Simulation summary

According to GGA-PBEsol, BaSn2O3 (space group C2/c) (at a pressure of 2 GPa) has a volume of 19.6 Å³ per atom.
At the r²SCAN level, Sc6RuTe2 (space group P-62m) (-1.5% uniaxial strain along [1-100]) shows a volume of 22.2 Å³ per atom.
At the PET-OMat-S (machine-learned potential) level, RuIrNi3Al5 (space group P4mm) shows a volume of 12.7 Å³ per atom.
At the r²SCAN level, GaAl2P3 (space group Cc) (-1% uniaxial strain parallel to [100]) shows a volume of 20.3 Å³ per atom.
At the HSE level, Pd5Pt (space group P-62m) shows a volume of 15.0 Å³ per atom.
At the GGA-PBEsol level, AgAuGa2Te8 (space group P-1) shows a volume of 25.9 Å³ per atom.
At the r²SCAN level, CoCu3C6N6 (space group P-31m) (remark: doubtful: two programs disagree under PBEsol) shows a volume of 15.9 Å³ per atom.
According to r²SCAN, InB3P3As (space group Cm) has a volume of 15.4 Å³ per atom.
At the r2SCAN+rVV10 level, HfZrSnTe6 (space group P3m1) ((11-20) plane strained biaxially by +1.6%) shows a volume of 32.6 Å³ per atom.
At the r²SCAN level, SrZrO3 (space group Pnma) (-1.2% uniaxial strain parallel to [100]) shows a volume of 13.8 Å³ per atom. In the lab, unstrained SrZrO3 (Pnma) shows a volume of 13.79 Å³/atom (diffraction).
At the r2SCAN+D3(BJ) level, beta-PbO (at a pressure of 1 GPa) shows a volume of 18.7 Å³ per atom. In the lab, PbO (Pbcm) at ambient pressure shows a volume of 19.30 Å³/atom (diffraction).
According to GGA-PBEsol, Sr5Bi2OTe (space group P4/mmm) has a volume of 32.4 Å³ per atom.
According to r²SCAN, LiPdAu3C6N6 (space group P312) has a volume of 15.9 Å³ per atom.
At the rVV10 level, C6H16I2N2Pd (space group C2/c) shows a volume of 10.7 Å³ per atom. Experiment gives C6H16I2N2Pd (C2/c) a volume of 10.84 Å³/atom (100 K, diffraction).
At the GGA-PBEsol level, Zn8S5Se2Te (space group P3m1) ((0001) plane strained biaxially by +1.5%) shows a volume of 21.4 Å³ per atom.
According to SevenNet-l3i5 (machine-learned potential), Zr3PO (space group R-3) (R-3 chemical order, 62% hetero-pairs) has a volume of 17.9 Å³ per atom.
According to PET-OMAD-S (machine-learned potential), La5ZnPb3 (space group P63/mcm) (-0.8% biaxial strain in the (0001) plane) has a volume of 30.4 Å³ per atom.
At the SevenNet-0 (machine-learned potential) level, La4SnTeSe2 (space group I4/mmm) shows a volume of 31.9 Å³ per atom.
According to r2SCAN+D3(BJ), CaAu2GeS2Se2 (space group C2) ((100) plane strained biaxially by -1.2%) has a volume of 24.3 Å³ per atom.
At the r²SCAN level, InS (space group Fm-3m) (at 1.5 GPa) shows a volume of 21.9 Å³ per atom. When InS (Pnnm) at ambient pressure is measured, the volume is 23.29 Å³/atom (diffraction).
According to GGA-PBEsol, MAX-phase Ta2GaC (at a pressure of 8 GPa) has a volume of 13.5 Å³ per atom.
According to r²SCAN, HfPd5 (space group Cmmm) has a volume of 15.6 Å³ per atom.
At the PET-OMat-S (machine-learned potential) level, Cu4ZnCdSn2S8 (space group C2) (-1% biaxial strain in the (001) plane) shows a volume of 20.8 Å³ per atom.
At the PET-MAD-S 1.6 (machine-learned potential) level, Ag2SnGeSi2P6 (space group P1) (P1 chemical order, 43% hetero-pairs) shows a volume of 21.0 Å³ per atom.
According to HSE06+D3, C7H4BrNO (space group P2_1) has a volume of 12.0 Å³ per atom. In experiments on C7H4BrNO (P21), the volume is 11.71 Å³/atom (100 K, diffraction).
According to GGA-PBEsol, Pd6BiAs (space group R-3m) has a volume of 15.9 Å³ per atom.
According to HSE06+D3(BJ), C7H7ClO4 (space group P-1) (at a pressure of 2 GPa) (remark: doubtful: the cell isn't fully relaxed) has a volume of 9.1 Å³ per atom. Measurements on C7H7ClO4 (P-1) at ambient pressure find a volume of 10.36 Å³/atom (120 K, diffraction).
At the SOGGA level, RhAu8 (space group I4/mmm) (-1.5% uniaxial strain parallel to [001]) shows a volume of 16.3 Å³ per atom.
At the SevenNet-0 (machine-learned potential) level, Zr6CrAs2 (space group P-62m) shows a volume of 20.3 Å³ per atom.
According to r2SCAN+D3(BJ), C23H12F3NO6S4 (space group P-1) (at 2 GPa) has a volume of 9.9 Å³ per atom. Experimentally, C23H12F3NO6S4 (P-1) at ambient pressure has a volume of 12.19 Å³/atom (300 K, diffraction).
At the GGA-PBEsol level, LiRuS3 (space group R-3) shows a volume of 16.5 Å³ per atom.
According to r²SCAN, ordered In0.5Sc0.5N (space group P3m1) has a volume of 14.1 Å³ per atom.